Calculated properties

With r2SCAN meta-GGA, we obtain for K2SnBr6 (space group P21/c) (-1% biaxial strain in the (001) plane) a volume of 33.3 Å³/atom.

With optB88-vdW, we obtain for trigonal MoReS₂Te₂ (space group P3m1) (ε_biax = +2% in the (0001) plane) a volume of 22.0 Å³/atom.

With DFT (PBEsol), we obtain for tetragonal ordered Sn₀.₇₅Si₀.₂₅ (space group P4̄m2) (+0.8% [110] uniaxial strain) a volume of 30.8 Å³/atom.

With r2SCAN meta-GGA, we obtain for trigonal LuYO₃ (space group P3m1) a volume of 12.9 Å³/atom.

Calculations on orthorhombic NbAlO₄ (space group Pbcn) (ε_biax = -1.2% in the (001) plane) with r2SCAN meta-GGA yield a volume of 9.9 Å³/atom.

With r2SCAN meta-GGA, we obtain for rhombohedral Al₄C₃ a volume of 11.4 Å³/atom. Experimentally, it has a volume of 11.42 Å³/atom (diffraction).

Calculations on monoclinic Cu₅In₃O₄ (space group Cm) with MACE-MPA-0 (machine-learned potential) yield a volume of 16.4 Å³/atom.

With Tersoff (force field), we obtain for orthorhombic Si₇C (space group Amm2) (ε_biax = -1.2% in the (001) plane) a volume of 16.7 Å³/atom.

With SevenNet-l3i5 (machine-learned potential), we obtain for rhombohedral Bi₂Pd₃Te₂ (space group R3̄m) a volume of 22.9 Å³/atom.

Calculations on hexagonal GaP with r2SCAN meta-GGA yield a volume of 20.2 Å³/atom. As measured, GaP (F-43m) has a volume of 20.24 Å³/atom (diffraction).

With DFT (PBEsol), we obtain for zinc-blende ZnS a volume of 19.2 Å³/atom. As measured, it has a volume of 19.78 Å³/atom (diffraction).

With DFT (PBEsol), we obtain for monoclinic Ni₂Co₂GeSi₃ (space group Pm) (-1% [001] uniaxial strain) a volume of 11.9 Å³/atom.

With CHGNet 0.3.0 (machine-learned potential), we obtain for monoclinic ordered Mg₀.₂₅Zn₀.₇₅O (space group Cm) (at 7.5 gigapascals) a volume of 11.7 Å³/atom.

Calculations on cubic SnRbCsBr₆ (space group F4̄3m) with r²SCAN+D3(BJ) yield a volume of 34.3 Å³/atom.

Calculations on trigonal ordered Hf₀.₅Zr₀.₅N (space group P3̄m1) (-1.5% [112̄0] uniaxial strain) with r2SCAN meta-GGA yield a volume of 11.7 Å³/atom.

With SevenNet-l3i5 (machine-learned potential), we obtain for cubic ordered CdTe₀.₇₅Se₀.₂₅ (space group P4̄3m) (ε_biax = +1% in the (111) plane) a volume of 35.2 Å³/atom.

Calculations on tetragonal TiZrPb₂O₆ (space group I4mm) (+1.5% [001] uniaxial strain) with DFT (PBE) yield a volume of 14.2 Å³/atom.

Calculations on monoclinic ordered Mg₀.₂₅Zn₀.₇₅S (space group Pm) with PET-OMat-S (machine-learned potential) yield a volume of 20.9 Å³/atom.

Calculations on orthorhombic Ti₂PbSrO₆ (space group Pmm2) (at 8 gigapascals) with PET-MAD-S 1.6 (machine-learned potential) yield a volume of 11.6 Å³/atom.

Calculations on trigonal Mo₂Nb₂S₅Se₃ (space group P3m1) (ε_biax = +0.8% in the (0001) plane) with r²SCAN+D3(BJ) yield a volume of 19.8 Å³/atom.

With DFT (PBE), we obtain for tetragonal Pt₂Co₃Mn₃ (space group P4̄m2) (-0.5% [001] uniaxial strain) a volume of 13.0 Å³/atom.

With rev-vdW-DF2, we obtain for pyrite-type PdSe₂ a volume of 20.1 Å³/atom. In the lab, PdSe2 (Pbca) shows a volume of 21.20 Å³/atom (diffraction).

Calculations on cinnabar (HgS) (space group P3₂21) (ε_biax = -2.25% in the (101̄0) plane) with PBE+D3(BJ) yield a volume of 23.2 Å³/atom. As measured, unstrained HgS (P3221) has a volume of 23.55 Å³/atom (diffraction).

Calculations on orthorhombic Ru₂LaNaO₆ (space group Imm2) with r2SCAN meta-GGA yield a volume of 11.7 Å³/atom.

Calculations on YRu2P2 (space group I4/mmm) (+2% uniaxial strain along [001]) with DFT (PBEsol) yield a volume of 15.4 Å³/atom.

With CHGNet 0.3.0 (machine-learned potential), we obtain for orthorhombic VCrTe₄ (space group Imma) (at 2 gigapascals) a volume of 25.1 Å³/atom.

With PET-OMAD-S (machine-learned potential), we obtain for hexagonal HfN (space group P6₃mc) a volume of 14.3 Å³/atom. As measured, HfN (Fm-3m) has a volume of 11.53 Å³/atom (diffraction).

With PBE+D3, we obtain for beta-tin Si a volume of 15.2 Å³/atom. Experiment gives Si (Fd-3m) a volume of 20.02 Å³/atom (298 K, diffraction).

Calculations on monoclinic V₂MgO₆ (space group C2/m) (-1.6% [100] uniaxial strain) with DFT (PBEsol) yield a volume of 13.0 Å³/atom. Measurements on unstrained V2MgO6 (C2/m) find a volume of 11.28 Å³/atom (diffraction).

Calculations on hexagonal ZrWS₂Te₂ (space group P6̄m2) with PBE+D3(BJ) yield a volume of 21.5 Å³/atom.

With GFN1-xTB (tight binding), we obtain for monoclinic ordered W₀.₈₇₅Mo₀.₁₂₅ (space group C2/m) (ε_biax = +1.2% in the (001) plane) a volume of 17.5 Å³/atom.

With r2SCAN meta-GGA, we obtain for cubic CsO4Cl (space group F-43m) (-0.5% uniaxial strain along [110]) a volume of 20.2 Å³/atom. When unstrained CsO4Cl (F-43m) is measured, the volume is 21.01 Å³/atom (diffraction).